Computed values

MgBeZnSe3 [P3m1] (+1.2% shear strain between [1-100] and [0001]) was studied in HISS, where its calculated energy gap equals 3.67 eV.
silicon phosphide [No. 12] (+1.5% uniaxial deformation along [010]) was studied in LC-ωPBE, where its calculated energy gap equals 5.80 eV. In experiments on unstrained SiP (Cmc21), the band gap is 1.71 eV.
Within optB86b-vdW, Mn3Cu [No. 221] (in the unit cell of Mn3Pt) is found to have a calculated energy gap of 0.00 eV.
IrPS [P213] (+3.6% uniaxial strain along [001]) was studied in HSE06, where its calculated energy gap equals 2.71 eV.
V2MoS5Te [No. 156] (in the unit cell of W2MoS5Te) was studied in LDA, where its calculated energy gap equals 0.00 eV.
Within PBEsol, LiAgP2 [No. 12] is found to have a calculated energy gap of 0.00 eV.
Within PBE0-1/3, GaBAs2 [P-4m2] (at 9 GPa) is found to have a calculated energy gap of 2.19 eV.
barium yttrium oxide [No. 227] was studied in HISS+SOC, where its calculated energy gap equals 5.56 eV.